DFT results

1. ordered InP0.75Sb0.25 (No. 25): PBEsol (remark: without LO-TO splitting) maximum zone-center phonon frequency (no LO-TO splitting) 317 cm⁻¹
2. LaAgMgCd4 (No. 123): WC (remark: without LO-TO splitting) maximum zone-center phonon frequency (no LO-TO splitting) 205 cm⁻¹
3. Ga5AlAs4Sb2 (No. 156): PET-OMAD-S (machine-learned potential) (remark: without LO-TO splitting) maximum zone-center phonon frequency (no LO-TO splitting) 329 cm⁻¹
4. NiWO4 (No. 13), -1% biaxial strain in the (001) plane: SevenNet-0 (machine-learned potential) (remark: not the ground state; without LO-TO splitting) maximum zone-center phonon frequency (no LO-TO splitting) 830 cm⁻¹ [observed: unstrained NiWO4 (monoclinic wolframite, P2/c): highest zone-centre phonon = 892 cm⁻¹ (single crystal, 300 K, polarized Raman scattering)]